| Formula | Symmetry | Case | Functional | Remark | Result | experiment |
|---|---|---|---|---|---|---|
| CuInI4 | I-4 | - | PBEsol | - | computed E_g^dir 1.255 eV | - |
| RbGeSbBr6 | P312 | under uniaxial strain of +1% in the [0001] direction | r2SCAN | - | lowest ω_opt(Γ) (< 0 if imaginary) -62.11 1/cm; average high-frequency dielectric constant 3.778; long-wavelength index of refraction (isotropic average) 1.944; signed birefringence (n_ε − n_ω) -0.303 | - |
| Sb2Se3 | P2_1/m | - | HSE06 | - | V/N 30 Å3/atom | Sb2Se3 (Pnma): volume = 27.09 Å³/atom (diffraction) |
| Mg3Y6Al2In | Immm | - | PBEsol | - | D(E) averaged from about 0.4 eV below to about 0.4 eV above E_F 0.630 states/eV per atom; G_VRH 35.82 GPa; polycrystalline Young's modulus (Hill) 89.04 GPa; maximum phonon frequency at Γ (simulation cell) 253.2 1/cm; ΔE_mix vs. Fm-3m MgY2Al and Fm-3m MgY2In -1.230 meV per atom; ν (Hill average) 0.243 | - |
| PtAg3 | Pm-3m | - | PBEsol | - | total EPC strength λ 0.133; electron mean free path at room temperature 38.24 nm | - |
| Ta2NbWMo2 | Cmmm | - | r2SCAN | - | V/N 17 Å3/atom | - |
| Ba2CuSeO6 | Fm-3m | - | PBEsol+SOC | doubtful | D(E) averaged from about 0.2 eV below to about 0.2 eV above E_F 0.642 states/eV per atom; largest single-site spin moment (m_max) 0.002 μ_B | - |
| SrAgRhH6 | F-43m | cell parameters taken from CaAgRhH6 | PBEsol | - | computed E_g 2.1 eV | - |
| CaFe2O4-type SrSc2O4 | - | - | HSE06+BSE | - | n(589 nm) with excitonic effects 2.043 | - |
| Li2AlGaI8 | C2 | +0.75% uniaxial strain along [001] | r2SCAN | - | lattice parameter a 9.297 angstrom; unit-cell edge length b 11.44 angstrom; c-axis length 9.355 angstrom; density 3.757 g/cm3; mean distance to the closest neighbouring atom 2.602 angstrom; shortest bond length from Li to its first coordination sphere 2.790 angstrom | - |
| NaLaSSe | R3m | - | r2SCAN | - | density 4.189 g/cm3; mean distance to the closest neighbouring atom 2.966 angstrom; lattice parameter a 4.297 angstrom; c-axis length 20.30 angstrom; mean distance between the sodium site and the 6 closest atoms 3.049 angstrom | - |
| NaCl-type AlAs | - | - | r2SCAN | - | V/N 18 Å3/atom | AlAs (F-43m): volume = 22.67 Å³/atom (diffraction) |